Simulation summary

HfS2 in I41/amd by PET-MAD-S 1.6 (machine-learned potential) => energy relative to the P42/nmc structure -168.5 meV/atom
HfPdNi2Ge2 in P4mm by PBE (remark: doubtful: it includes the strain energy of another functional's geometry) => energy of formation -0.4 eV/atom
WSSe, sheet by SCAN (remark: doubtful) => electron affinity 4.2 eV
SnGeS2TeSe, ultrathin sheet, +1% uniaxial strain in its plane, at right angles to a shortest lattice vector by PBE => transverse strain in the plane -0.284 %
Cd3SeTe2 in P6_3mc, No. 186 by PBE0@PBE => calculated band gap 1.6 eV
AgLa in Pm-3m, No. 221 by MACE-MPA-0 (machine-learned potential) => volume 28 Å³/atom; vs measured: volume 26.58 Å³/atom (diffraction)
TiSi in Cmmm, +2% uniaxial strain along [010] by r2SCAN (remark: without LO-TO splitting) => top optical phonon 365 cm-1
Fe2SSe, sheet, +1.5% uniaxial strain along a shortest lattice vector by PET-OMat-S+D3(BJ) (machine-learned potential) => energy relative to the unstrained cell 0.877 meV/atom, uniaxial stress, positive in tension 0.622 N/m
Zn4MgS4Se in R3m, No. 160, +0.75% biaxial strain in the (10-10) plane by MACE-MPA-0 (machine-learned potential) => energy relative to the unstrained cell 0.849 meV/atom, mean in-plane stress, positive in tension 0.835 GPa
ordered Zr0.5Ti0.5Cu in Amm2, No. 38, -0.8% biaxial strain in the (100) plane by PET-OMAD-S (machine-learned potential) => volume 15 Å³/atom
GaInAl2O6 in P-3m1, No. 164, +1.6% biaxial strain in the (0001) plane by PBE => strain normal to the (0001) plane -1.191 %
Sr2ZrRuO6 in C2/m, +0.75% uniaxial strain along [100] by PBE => density of states within about 0.2 eV of the Fermi level 0.271 states/eV per atom, spin polarisation near the Fermi level -98.34 %, largest spin moment on one atom 1.346 μB, energy relative to the unstrained cell 0.452 meV/atom, uniaxial stress, positive in tension 1.409 GPa
ZnMgB4C4 in P2/m, No. 10 by HSE06@PBE => calculated band gap 1.4 eV
Ti4Nb3Al9 in P4/mmm, -2% biaxial strain in the (001) plane by revTPSS => volume 16 Å³/atom
Sc2O3 in C2/m by r2SCAN => lattice constant a 11.86 Å, lattice constant b 3.161 Å, lattice constant c 6.777 Å, density 3.775 g/cm³, mean distance to the nearest neighbour 2.039 Å, β of the conventional cell 107.2 °; vs measured: Sc2O3 (D5_3, Ia-3): density 3.89 g/cm³
ordered Sn0.125Ge0.875 in P-43m, No. 215 by LDA => volume 24 Å³/atom
CrCoSi6As6 in P21 by PBE => calculated gap between filled and empty bands at the mesh's k-points, which can be wider than the band gap (0 if under 0.1 eV) 0.36 eV
ilmenite-type SnZnO3 by SCAN (remark: doubtful: it includes the strain energy of another functional's geometry) => energy relative to the R32 structure -4.11 meV/atom
cubic Ti2C by PET-OMAD-S (machine-learned potential) => energy of formation -0.7 eV/atom
In2GaAlAs4 in Cm by PBE => density 4.906 g/cm³, mean distance to the nearest neighbour 2.534 Å, lattice constant a 15.61 Å, lattice constant b 4.207 Å, lattice constant c 7.284 Å, β of the conventional cell 117.6 °
GaPO4 in I-4, No. 82, +3.6% uniaxial strain along [110], other dimensions held by PBEsol => mean electron mass 0.57 m_e
SnSSe in Cm, No. 8, +2% biaxial strain in the (001) plane, other dimensions held by r²SCAN+D3(BJ) => mean electron mass 0.41 m_e
rutile MgF2 in P42/mnm, +1.6% uniaxial strain along [110], other dimensions held by PBE => lowest optical phonon at the zone centre (negative if imaginary) 96.26 cm⁻¹, mean electronic relative permittivity 1.968, long-wavelength refractive index (mean over directions) 1.403; vs measured: unstrained MgF2 (rutile, P42/mnm): electronic permittivity 1.9; unstrained MgF2 (tetragonal, P42/mnm): refractive index 1.38 (anisotropic)
Ni4PdCoFe2 in C2/m, No. 12, +0.75% uniaxial strain along [010] by EAM (force field) => energy relative to the unstrained cell 0.161 meV/atom, uniaxial stress, positive in tension 0.605 GPa